Experimentally, unstrained TaNO (C2/m) has a smallest direct gap of 2.59 eV (powder, optical).
Q: What does HSE06 give for TaNO (C2/m) (+2.4% biaxial strain in the (100) plane)?
A: The computed smallest direct gap is 3.340 eV.

Q: What does HSE06 give for intermetallic TiCd2Sn (#123)?
A: The computed band gap is 0.00 eV.

Task: estimate the HSE06 result for ordered BeHgS0.5Te1.5 (#25) (-2% isotropic strain within the (001) plane) (remark: without LO-TO splitting).
Answer: highest zone-center phonon frequency 512 cm⁻¹

Task: estimate the r2SCAN result for Pt6CdAg3 (Pm) (+1.5% biaxial strain in the (010) plane).
Answer: lattice constant a 4.904 Å, lattice constant b 2.777 Å, lattice constant c 12.07 Å, density 16.37 g/cm³, mean distance to the nearest neighbour 2.777 Å and shortest distance from Cd to its first shell of neighbours 2.777 Å